In experiments on unstrained CdSe (P63mc), the volume is 28.05 Å³/atom (diffraction). Within PET-MAD-S 1.6+D3(BJ) (machine-learned potential), zinc-blende CdSe (space group F-43m) (+1.6% biaxial strain in the (111) plane) is found to have an atomic volume of 28.9 Å3/atom. Within GFN1-xTB (tight binding), SbAl3As4 (space group No. 215) is found to have an atomic volume of 23.7 Å3/atom. Experimentally, Be (P63/mmc) has a band gap of 0 eV (a metal, no gap). Within RPBE, Be (space group No. 194) is found to have a theoretical Eg of 0.00 eV. In the lab, HgS (cinnabar, P3121) shows a longitudinal speed of sound of 2.4 km/s and a transverse speed of sound of 1.27 km/s. In the lab, HgS (phase not stated) shows a Debye temperature of 152 K (calorimetric, extrapolated to 0 K). zinc-blende HgS was studied in DFT-PBEsol, where its longitudinal acoustic velocity (polycrystalline average) equals 3.283 km s⁻¹, its speed of sound (shear waves, polycrystal) equals 1.453 km s⁻¹ and its Debye characteristic temperature from elastic data equals 165.8 K.